Simulation summary

crystal & space group & case & theory & remark & result & measured \\
\hline
A15 SbTi$_{3}$ & - & under biaxial strain of -1.6% in the (001) plane & GGA-PBEsol & - & calculated band gap 0.00 eV & unstrained SbTi3 (A15, Pm-3n): band gap = 0 eV (a metal, no gap) \\
Mg$_{2}$TiO$_{4}$ (magnesium orthotitanate) & P$\bar{3}$m1 & - & HSE & - & calculated smallest direct gap 6.038 eV & - \\
Y2MnNi4Sb3 & P-4m2 & - & optB88-vdW+SOC & - & net magnetic moment 0.36 μB/atom & - \\
Al$_{3}$GaIn$_{6}$P$_{10}$ & Pm & under biaxial strain of -1.5% in the (100) plane & r²SCAN & - & hole mass (harmonic mean over directions) 0.268 m_e; energy relative to the unstrained cell 5.479 meV/atom; mean in-plane stress, positive in tension -2.498 GPa & - \\
RhIn3 & Cmcm & - & r²SCAN-L & doubtful: it includes the strain energy of another functional's geometry & formation energy -0.30 eV/atom & - \\
InGa2AlAs4 & Pm & +1.5% uniaxial strain along [100] & r²SCAN & - & longest distance from Ga to its first shell of neighbours 2.524 Å & - \\
CdSe (cadmium selenide) & R$\bar{3}$m & with the lattice vectors of CdTe & PET-OMat-S+D3(BJ) (machine-learned potential) & - & shear modulus (Hill average) 6.08 GPa; Young's modulus (Hill average) 13.93 GPa; elastic constant C11 41.75 GPa; elastic constant C12 11.07 GPa; elastic constant C13 -2.41 GPa; elastic constant C33 2.91 GPa & unstrained CdSe (P63mc): shear modulus = 15.3 GPa, Young's modulus = 50 GPa \\
Al$_{2}$MnRu$_{3}$ & P4/mmm & - & r²SCAN & not the ground state & net magnetic moment 0.39 μB/atom & - \\
Cl$_{3}$CuLi & Cmc2$_{1}$ & - & vdW-DF-C09 & doubtful: it includes the strain energy of another functional's geometry & formation energy -1.31 eV/atom & - \\
Ti3V2N4 & C2/m & at 4 GPa & HISS & - & calculated band gap 0.00 eV & - \\
C$_{3}$Ge$_{13}$ & R3m & - & GFN1-xTB (tight binding) & - & density of states within about 0.4 eV of the Fermi level 0.110 states/eV per atom & - \\
Ag$_{2}$AuSb$_{4}$ & C2/m & - & r²SCAN & - & volume 25.0 Å³/atom & - \\
Sc$_{2}$O$_{3}$ (scandia) & R$\bar{3}$c & - & r²SCAN & - & formation energy -3.84 eV/atom & Sc2O3 (Ia-3): formation enthalpy = -1908 kJ/mol (298 K, Kubaschewski thermochemical tables) \\
Au$_{2}$CdGa$_{2}$La & P$\bar{3}$m1 & - & r²SCAN & - & volume 21.1 Å³/atom & - \\
FePt6Ni & P4/mmm & - & GGA-PBEsol & - & density of states within about 0.2 eV of the Fermi level 1.134 states/eV per atom; largest spin moment on one atom 3.133 μB; magnetocrystalline anisotropy (positive for an easy axis) -0.053 meV/atom; magnetocrystalline anisotropy per volume (positive for an easy axis) -0.597 MJ/m³; orbital moment of the most magnetic element 0.098 μB & - \\
Al$_{2}$As$_{8}$BiIn$_{8}$Sb & Pm & - & GGA-PBEsol & - & formation energy -0.16 eV/atom & - \\
Pb$_{2}$GeO$_{4}$ (lead orthogermanate) & I4/mmm & with the lattice vectors of Ca$_{2}$GeO$_{4}$ & GGA-PBEsol & - & onset of strong absorption (10 per μm) 2.372 eV; reflectance at 589 nm 27.16 %; refractive index at 589 nm 3.177; extinction coefficient at 589 nm 0.020; refractive index at 193 nm 2.501; extinction coefficient at 193 nm 2.071 & - \\
Ba$_{4}$Hf$_{3}$S$_{10}$ & I4/mmm & - & GGA-PBEsol & - & formation energy -1.94 eV/atom & - \\
Ag4Cd2SiGeS8 & Pm & +2% biaxial strain in the (001) plane, other dimensions held & GGA-PBEsol & - & calculated band gap 0.70 eV & - \\
Sc3Ni & Cmcm & - & r²SCAN & - & lattice constant a 3.327 Å; lattice constant b 11.18 Å; lattice constant c 8.964 Å; density 3.856 g/cm³; mean distance to the nearest neighbour 2.602 Å & - \\
Lu$_{2}$MoO$_{6}$ & I$\bar{4}$2m & - & GGA-PBEsol & - & volume 13.4 Å³/atom & - \\
AlSeZr$_{3}$ & Cmcm & - & GGA-PBEsol & - & elastic Debye temperature 357.1 K & - \\
H$_{8}$SnSr$_{2}$ & C2/m & under biaxial strain of -2% in the (001) plane & HSE & - & volume 14.3 Å³/atom & - \\
Hf$_{2}$Sn & I4/mmm & under biaxial strain of +1.5% in the (001) plane & MACE-MPA-0 (machine-learned potential) & - & energy relative to the unstrained cell 4.678 meV/atom; mean in-plane stress, positive in tension 2.259 GPa & - \\
Ge8S3Se4Te & P4/mmm & - & TM & - & calculated band gap 0.00 eV & - \\
CuHg$_{7}$ & I4/mmm & - & GGA-PBEsol & - & density of states within about 0.2 eV of the Fermi level 0.344 states/eV per atom & - \\
Co3AlCu2 & Amm2 & - & MACE-MPA-0 (machine-learned potential) & - & shear modulus (Hill average) 69.03 GPa; Young's modulus (Hill average) 178.5 GPa; Poisson's ratio (Hill average) 0.293; longitudinal speed of sound in a polycrystal 5.471 km/s; transverse speed of sound in a polycrystal 2.959 km/s; elastic Debye temperature 434.1 K & - \\
orthorhombic CoPtNiSi3 & Pmm2, orthorhombic & uniaxial [100] strain of -2.4% & r²SCAN+rVV10 & - & volume 13.4 Å³/atom & - \\
CdF$_{6}$Hf & R$\bar{3}$ & - & GGA-PBEsol & - & formation energy -3.15 eV/atom & - \\
BaAuSeF & P4/nmm & - & r²SCAN & - & hole mass (harmonic mean over directions) 0.613 m_e & - \\
BGaNSb & P3m1 & - & r²SCAN+rVV10 & - & volume 15.4 Å³/atom & - \\
AlNbRu$_{2}$ & P4/mmm & under biaxial strain of -1% in the (100) plane & DFT-LDA & - & density of states within about 0.2 eV of the Fermi level 0.316 states/eV per atom; mean Fermi velocity 4.420 10⁵ m/s & - \\